First-principles data

monoclinic iridium cobalt silicide Ir<sub>3</sub>Co<sub>5</sub>Si<sub>8</sub> [Cm, #8] by PBE -> density of states within about 0.4 eV of the Fermi energy 0.430 states/eV per atom, DOS spin polarization near E<sub>F</sub> -3.50 %, largest on-site spin moment 0.497 μB
Nb3Ru6Co2Ni [Pmm2], at 8 GPa by PBE -> density of states within about 0.4 eV of the Fermi energy 0.976 states/eV per atom
Sn2Si [P3m1] by PBE -> density of states within about 0.4 eV of the Fermi energy 0.174 states/eV per atom
orthorhombic Mn-Co-Ni compound Mn<sub>2</sub>CoNi [Pmmm, #47], +1% biaxial strain in the (001) plane by LDA -> density of states within about 0.4 eV of the Fermi energy 1.347 states/eV per atom, largest on-site spin moment 2.013 μB
CrB2 [P63/mmc], on the lattice of WB2 by r2SCAN+rVV10 -> density of states within about 0.4 eV of the Fermi energy 0.482 states/eV per atom, Hill-averaged shear modulus G<sub>H</sub> 159.1 GPa, aggregate Young's modulus Y (VRH) 345.4 GPa, C<sub>11</sub> 404.6 GPa, C<sub>12</sub> 37.48 GPa, C<sub>13</sub> 12.47 GPa; vs lab value: unstrained CrB2 (P6/mmm): shear modulus 175 GPa (single crystal, 300 K, rectangular parallelepiped resonance), Young's modulus 540 GPa
Cs2K2NCl [Pm] by PBEsol -> density of states within about 0.4 eV of the Fermi energy 0.508 states/eV per atom
CoPtSi2 [Pm] by WC -> density of states within about 0.4 eV of the Fermi energy 0.251 states/eV per atom
monoclinic Pb<sub>3</sub>PSb [P2, #3], Pmm2 order by PBE -> density of states within about 0.4 eV of the Fermi energy 0.357 states/eV per atom
LaThW2B8 [Amm2], +1.5% biaxial strain in the (001) plane, other dimensions held by PBEsol -> density of states within about 0.4 eV of the Fermi energy 0.251 states/eV per atom, E<sub>strained</sub> − E<sub>unstrained</sub> 8.831 meV per atom, direction-averaged in-plane stress σ<sub>ip</sub> (positive for tension) 7.988 GPa
hexagonal Ta<sub>2</sub>Nb<sub>2</sub>MoWN<sub>6</sub> [P-6, #174] by r2SCAN+rVV10 -> density of states within about 0.4 eV of the Fermi energy 0.387 states/eV per atom
trigonal Si<sub>3</sub>C<sub>2</sub>Ge [P3m1, #156] by revTPSS (remark: doubtful) -> density of states within about 0.4 eV of the Fermi energy 0.146 states/eV per atom
monoclinic titanium palladium nickel silicide Ti<sub>2</sub>PdNiSi<sub>2</sub> [P2<sub>1</sub>/m, #11] by RPBE (remark: doubtful: the average over energy may be far from the value at the Fermi level itself, and can even change the other way) -> density of states within about 0.4 eV of the Fermi energy 0.533 states/eV per atom
MoNbN2 [P3m1], at 10 GPa by BLYP -> density of states within about 0.4 eV of the Fermi energy 0.612 states/eV per atom
TaGe2Sb [P3m1] by rSCAN -> density of states within about 0.4 eV of the Fermi energy 0.467 states/eV per atom
HfTa3O8 [P-4m2], on the lattice of HfZr3O8 by r²SCAN (remark: doubtful) -> density of states within about 0.4 eV of the Fermi energy 0.749 states/eV per atom
trigonal zirconium tantalum niobium nitride ZrTaNb<sub>4</sub>N<sub>6</sub> [P3m1, #156], +1.5% biaxial strain in the (0001) plane by PBE -> density of states within about 0.4 eV of the Fermi energy 0.266 states/eV per atom